Simulation summary

Calculations on RhBiAs [P21/c] with r²SCAN yield a ΔH_f of -0.41 eV per atom.

With r²SCAN, we obtain for Pt2Sn3Sb3 [R-3] a crystallographic density D_x of 8.81 g/cm³, a ΔE vs. competing phases of -11 meV/atom, a cohesive energy per atom of 3.99 eV per atom and a N(E_F) of 0.23 per eV per atom.

With r²SCAN, we obtain for CaIr4ZnB4 [F222, no. 22] a ΔH_f of -0.46 eV per atom.

Calculations on Cd2ThSe4 [Cccm, no. 66] with r2SCAN+rVV10 yield a B_0 of 65 GPa.

Calculations on LiPO2F2 [P-421m] with rev-vdW-DF2 yield an average volume per atom of 13.2 Å^3/atom.

Calculations on GdClF [R3m] with r2SCAN+rVV10 yield a ΔH_f of -3.01 eV per atom.

Calculations on Cd3B2O4F4 [C2, no. 5] with r2SCAN+rVV10 yield an average volume per atom of 11.7 Å^3/atom.

Calculations on Re2RuAl2 [I4/mmm, no. 139] with r²SCAN yield a shear modulus of elasticity of 135 GPa and an elastic modulus of 343 GPa.

Calculations on hexagonal Pd2As with r²SCAN yield an average volume per atom of 15.6 Å^3/atom. As measured, Pd2As (Cmc21) has a volume of 14.98 Å³/atom (diffraction).

Calculations on CuFeSeS [Cmm2] with r²SCAN yield a calculated smallest direct gap of 0.88 eV.

Calculations on BaAg2Ge2 [P4/nmm, no. 129] with r²SCAN yield a net spin moment of 0.00 μB per atom.

Calculations on Fe3V3O10 [P-1, no. 2] with r2SCAN+U yield a net spin moment of 0.06 μB per atom.

Calculations on L21 Fe2CoGa [Fm-3m] with r²SCAN yield an average volume per atom of 12.1 Å^3/atom. Measurements on Fe2CoGa (Fm-3m) find a volume of 11.99 Å³/atom (diffraction).

With HSE, we obtain for RbCuO [I4/mmm, no. 139] a calculated E_g of 2.75 eV.

Calculations on PdPtS2 [Pmmm, no. 47] (without spin polarization) with r²SCAN yield a shear modulus of elasticity of 28 GPa and an elastic modulus of 79 GPa.

With GGA-PBE, we obtain for LaEr3CO4 [Cmc21, no. 36] (remark: 4f levels left out) a calculated smallest direct gap of 0.25 eV.